DFT results

With GGA-PBEsol, we obtain for MgZnSe₂ [I4̄2d, tetragonal] a theoretical bandgap of 1.87 eV.
Calculations on Sn₂WMoSe₈ [P3m1, trigonal] with HSEsol yield a theoretical bandgap of 0.00 eV.
Calculations on Sc2PbSnO6 [R3] (+1% biaxial strain in the (0001) plane) with SG4 yield a theoretical bandgap of 2.20 eV.
Calculations on delta-Sb₂Te (-0.8% uniaxial strain along [1-100]) with HSE06+D3(BJ) yield a theoretical bandgap of 0.00 eV.
Calculations on Mg3ZnGe8 [R-3m] with HSE yield a theoretical bandgap of 0.00 eV.
With r²SCAN, we obtain for Fe₃Cu₄Ga [P4/mmm, tetragonal] a theoretical bandgap of 0.00 eV.
With WC, we obtain for MnGa₄ [Im3̄m, cubic] a theoretical bandgap of 0.00 eV. In experiments on MnGa4 (Im-3m), the band gap is 0 eV (a metal, no gap).
Calculations on KYS₂ [R3̄m, rhombohedral] with DD-r²SCANH yield a theoretical bandgap of 4.13 eV. Measurements on KYS2 (R-3m) find a band gap of 4.01 eV (doped, band edge in photoluminescence excitation).
With optPBE-vdW, we obtain for TeS [P1, triclinic] (-2% biaxial strain in the (001) plane) a theoretical bandgap of 0.84 eV.
Calculations on Ir₂NiAgAl₄ [Cmmm, orthorhombic] with HSE yield a theoretical bandgap of 0.00 eV.
With vdW-DF-C09, we obtain for Ba₂LaNbO₆ [C2/m, monoclinic] (-1% uniaxial strain along [010]) a theoretical bandgap of 3.04 eV.
Calculations on kesterite Cu₂ZnSnS₄ (-1.5% uniaxial strain along [001]) with B1WC yield a theoretical bandgap of 1.20 eV.
Calculations on ScGaCO [R3̄m, rhombohedral] with LMBJ yield a theoretical bandgap of 1.14 eV.
Calculations on Rb6Te2SeS [P3] with DD-RSH-CAM yield a theoretical bandgap of 3.70 eV.
Calculations on Sc2GaN3 [Pmmm] with HSE yield a theoretical bandgap of 1.68 eV.
With AM05, we obtain for In₃AlAs₃Sb [R3m, rhombohedral] a theoretical bandgap of 0.00 eV.
Calculations on MgAl₂TiO₆ [R3, rhombohedral] (-1.2% uniaxial strain along [0001]) with DD-RSH-CAM yield a theoretical bandgap of 7.29 eV.
Calculations on HgGa4As4Te [R3m] with HISS yield a theoretical bandgap of 0.43 eV.
With DFT-LDA, we obtain for tungstenite (WS₂) [P6₃/mmc, hexagonal] (at 6 GPa) a theoretical bandgap of 0.61 eV. When WS2 (P63/mmc) at ambient pressure is measured, the band gap is 1.35 eV (indirect).
Calculations on GaSeF [R3m, rhombohedral] (at 6 GPa) with vdW-DF-cx yield a theoretical bandgap of 2.60 eV.
With DD-RSH-CAM, we obtain for In2Al2PAs3 [P3m1] (+2.4% biaxial strain in the (10-10) plane) a theoretical bandgap of 1.15 eV.
With PBEsol+DMFT, we obtain for HfNb₂Si₂C₅ [P3m1, trigonal] a theoretical bandgap of 0.00 eV.
Calculations on hexagonal La2O3 [P-3m1] (+1.8% shear strain between [1-100] and [0001]) with HSE yield a theoretical bandgap of 5.27 eV. Measurements on unstrained La2O3 (P-3m1) find a band gap of 6.0 eV (indirect, approximate).
With TM, we obtain for K₄SeS₅ [Cm, monoclinic] a theoretical bandgap of 1.37 eV.
Calculations on Pd7PtIn4 [P-1] with HSE yield a theoretical bandgap of 0.00 eV.
Calculations on VPd2Pt [P4/mmm] (-1.6% biaxial strain in the (100) plane) with HSE yield a theoretical bandgap of 0.00 eV.
With HSE03, we obtain for NbNi [P4/nmm] a theoretical bandgap of 0.00 eV.
Calculations on Cs2SrCaI2Br4 [I4/mmm] with M06-SX yield a theoretical bandgap of 5.20 eV.
Calculations on Ti₆AgSn₂ [P6̄2m, hexagonal] with optB88-vdW yield a theoretical bandgap of 0.00 eV.
With DFT-LDA, we obtain for ZnGa₂SiAs₄ [I4̄2m, tetragonal] a theoretical bandgap of 0.84 eV.
With DD-r²SCANH, we obtain for Rb2NaAgTiSe4 [C222] a theoretical bandgap of 3.19 eV.
With HSE12, we obtain for Sn₃GeS₂Se₆ [P3m1, trigonal] (+1.2% uniaxial strain along [1-100]) a theoretical bandgap of 0.81 eV.